First-principles data

Q: What does HSE06 give for trigonal ordered In₀.₂₅Ga₀.₇₅P₀.₇₅Sb₀.₂₅(112̄0) [P3m1] (6.0 Å thin film) (remark: doubtful: it includes the strain energy of another functional's geometry)?
A: The specific surface energy is 0.6 J/m2.

Task: estimate the r2SCAN result for Ge substituting for P (GeP) (next to 2 Ga and 2 In) in monoclinic ordered In₀.₆Ga₀.₄P₀.₄As₀.₆ [Cm] (1 of 6 replaced).
Answer: energy of substitution 1.4 eV

Task: estimate the HSE06 result for cubic MgRuCoSi(110) [F4̄3m] (8.2 Å thin film).
Answer: average DOS within approximately ±0.2 eV of the Fermi level 0.413 states/eV per atom

Task: estimate the r2SCAN+SOC result for rhombohedral Au₃Sn₃Bi [R3̄].
Answer: formation enthalpy 0.0 eV/atom

Task: estimate the r2SCAN+rVV10 result for hcp Ni [P63/mmc].
Answer: average DOS within approximately ±0.4 eV of the Fermi level 1.419 states/eV per atom, spin polarization ratio near the Fermi energy -78.62 % and largest on-site spin moment 0.719 Bohr magnetons
Experimentally, Ni (Fm-3m) has an ordered moment of 0.62 μB (for Ni, neutron scattering).

Q: What does PET-OMat-S (machine-learned potential) give for hexagonal Zr₄RuAlC₂ [P6̄m2]?
A: The C44 is 50.24 GPa, the Poisson's ratio (Voigt–Reuss–Hill average) is 0.294, the polycrystalline longitudinal sound velocity is 5.854 km s⁻¹, the vt (polycrystal) is 3.164 km s⁻¹ and the elastic Debye temperature θD is 412.4 K.

Task: estimate the PBEsol+SOC result for the (010) surface of CuMoO4-III [P-1] (4.8 Å film) (remark: not the ground state).
Answer: valence band maximum below the vacuum level 6.9 eV

Task: estimate the r2SCAN result for a neutral Zr monovacancy (VZr) in tetragonal ZrMnPt₂ [I4/mmm] (32-atom supercell).
Answer: average DOS within approximately ±0.4 eV of the Fermi level 0.491 states/eV per atom, spin polarization ratio near the Fermi energy -28.66 %, net spin magnetisation per cell 33.87 Bohr magnetons and largest on-site spin moment 4.243 Bohr magnetons